Simulation summary

Task: estimate the GW (G0W0@r2SCAN) result for cadmium replacing copper in MoCuO₄-III (1 in every 4 substituted) (remark: not the ground state).
Answer: calculated widest band gap in the vicinity of the Fermi level 2.401 eV and calculated occupied-unoccupied gap 2.401 eV

Q: What does HSE06 give for selenium replacing sulfur in anhydrite III (CaSO₄) (P6₄22, hexagonal) (1 in every 6 substituted)?
A: The calculated widest band gap in the vicinity of the Fermi level is 6.717 eV and the calculated occupied-unoccupied gap is 6.717 eV.

Task: estimate the DD-r2SCANH result for a neutral Cd interstitial in CdSnCl6 (R-3) (32-atom cell) (remark: doubtful).
Answer: calculated widest band gap in the vicinity of the Fermi level 2.660 eV

Q: What does HSE06 give for HP-Bi₂O₃ (P31c, trigonal)?
A: The calculated widest band gap in the vicinity of the Fermi level is 2.732 eV and the calculated occupied-unoccupied gap is 2.732 eV.
Experimentally, Bi2O3 (α) has a band gap of 2.85 eV (indirect).

Q: What does DD-r2SCANH give for Cd substituting for P in Mg2PN3 (Cmc21) (25% Cd)?
A: The calculated widest band gap in the vicinity of the Fermi level is 2.454 eV, the total magnetic moment per cell is 3 Bohr magnetons and the maximum spin magnetic moment on a single atom is 0.793 Bohr magnetons.
When undoped Mg2PN3 (Cmc21) is measured, the band gap is 5.0 eV (powder, diffuse reflectance).

Q: What does B1WC give for MgCa₂Se₃ (Immm, orthorhombic)?
A: The calculated widest band gap in the vicinity of the Fermi level is 3.233 eV and the calculated occupied-unoccupied gap is 3.233 eV.

Task: estimate the HSE06 result for Zr₂Y₂O₇ (C2/m, monoclinic).
Answer: calculated widest band gap in the vicinity of the Fermi level 6.016 eV and calculated occupied-unoccupied gap 6.016 eV

Task: estimate the HSE06 result for neutral mercury on the tellurium site (next to 3 Cd and 1 Hg) in ordered Cd₀.₅Hg₀.₅Se₀.₅Te₀.₅ (P3m1, trigonal) (32-site supercell).
Answer: calculated widest band gap in the vicinity of the Fermi level 0.402 eV and calculated occupied-unoccupied gap 0.402 eV

Q: What does LDA give for hafnium replacing niobium in NbAsO₅ (P4/n, tetragonal) (1 in every 4 substituted)?
A: The calculated widest band gap in the vicinity of the Fermi level is 2.984 eV and the calculated occupied-unoccupied gap is 0.000 eV.

Q: What does M06-SX give for ilmenite-type SnCdO₃?
A: The calculated widest band gap in the vicinity of the Fermi level is 3.240 eV and the calculated occupied-unoccupied gap is 3.240 eV.
Experimentally, it has a band gap of 3.07 eV (ilmenite).

Q: What does HSE06 give for a neutral N interstitial in AlB2N3 (Pm) (48-atom cell) (remark: doubtful)?
A: The calculated widest band gap in the vicinity of the Fermi level is 2.558 eV.

Task: estimate the HSE06 result for SnSi₂Ge₃ (Cc, monoclinic).
Answer: calculated widest band gap in the vicinity of the Fermi level 0.928 eV and calculated occupied-unoccupied gap 0.928 eV